DFT results

When CoPt3Ni4 (P4/mmm) is calculated with DFT-PBEsol, the cell length a is 2.651 Å, the cell length c is 14.00 Å, the theoretical density is 14.84 g/cc and the mean nearest-neighbor separation is 2.539 Å.
When rhombohedral AgFeO6Sr2 (R-3, rhombohedral) is calculated with DFT-PBEsol, the cell length a is 5.597 Å, the cell length c is 13.24 Å, the theoretical density is 6.034 g/cc and the mean nearest-neighbor separation is 2.009 Å.
As measured, BAs (F-43m) has a = 4.78 Å (powder X-ray diffraction) and a density of 5.22 g/cm³ (zincblende, 300 K). When zinc blende boron arsenide is calculated with DFT (r2SCAN), the cell length a is 4.787 Å, the theoretical density is 5.192 g/cc, the mean nearest-neighbor separation is 2.073 Å, the shortest As–neighbor distance in the first coordination shell is 2.073 Å and the longest As bond length in the first coordination shell is 2.073 Å.
When orthorhombic Al2Ga2N3P (Cmm2, orthorhombic) is calculated with DFT (r2SCAN), the cell length a is 6.611 Å, the cell parameter along the b axis is 6.704 Å, the cell length c is 4.683 Å, the theoretical density is 4.263 g/cc and the mean nearest-neighbor separation is 1.994 Å.
When GaAlN2 (R-3m) is calculated with DFT (r2SCAN), the cell length a is 2.920 Å, the cell length c is 28.66 Å, the theoretical density is 5.871 g/cc, the mean nearest-neighbor separation is 2.056 Å, the shortest Al–neighbor distance in the first coordination shell is 2.035 Å and the longest Al bond length in the first coordination shell is 2.047 Å.
When tetragonal GeO4Sn (I-4m2, tetragonal) ((001)-plane biaxial strain: -0.8%) is calculated with DFT (r2SCAN), the cell length a is 3.833 Å, the cell length c is 9.771 Å, the theoretical density is 5.908 g/cc, the mean nearest-neighbor separation is 1.917 Å, the shortest Ge–neighbor distance in the first coordination shell is 1.871 Å and the longest Ge bond length in the first coordination shell is 1.946 Å.
We ran DFT (r2SCAN) on hexagonal CW2Zr (P63/mmc, hexagonal) and found that its cell length a is 3.062 Å, its cell length c is 14.76 Å, its theoretical density is 13.05 g/cc and its mean nearest-neighbor separation is 2.361 Å.
We ran hybrid DFT (HSE06) on orthorhombic Ag2GeS2Te (Cmc21, orthorhombic) and found that its cell length a is 12.10 Å, its cell parameter along the b axis is 7.295 Å, its cell length c is 6.942 Å, its theoretical density is 5.203 g/cc, its mean nearest-neighbor separation is 2.386 Å and its shortest S–neighbor distance in the first coordination shell is 2.195 Å.
As measured, As2CdK4 (R-3m) at ambient pressure has a = 5.797, c = 27.724 Å (diffraction). When rhombohedral As2CdK4 (R-3m, rhombohedral) (at p = 2 GPa) is calculated with DFT (r2SCAN), the cell length a is 5.581 Å, the cell length c is 27.10 Å, the theoretical density is 2.854 g/cc, the mean nearest-neighbor separation is 2.921 Å, the shortest Cd–neighbor distance in the first coordination shell is 2.457 Å and the longest Cd bond length in the first coordination shell is 2.457 Å.
We ran r²SCAN+D3(BJ) on trigonal S4SnTi (P3m1, trigonal) ((0001)-plane biaxial strain: -1%) and found that its cell length a is 3.509 Å, its cell length c is 11.82 Å, its theoretical density is 3.885 g/cc, its mean nearest-neighbor separation is 2.484 Å, its shortest S–neighbor distance in the first coordination shell is 2.439 Å and its longest S bond length in the first coordination shell is 2.529 Å.
When trigonal AgAl5 (P-3m1, trigonal) is calculated with DFT (r2SCAN), the cell length a is 2.859 Å, the cell length c is 13.68 Å, the theoretical density is 4.161 g/cc and the mean nearest-neighbor separation is 2.814 Å.
In experiments on LiNbO3 (R3c), the density is 4.648 g/cm³ (single crystal, 298 K, congruent composition, Li/Nb = 0.940). We ran hybrid DFT (HSE06) on tetragonal lithium niobate (LiNbO3) (P4mm, tetragonal) and found that its cell length a is 3.884 Å, its cell length c is 4.118 Å, its theoretical density is 3.952 g/cc and its mean nearest-neighbor separation is 1.910 Å.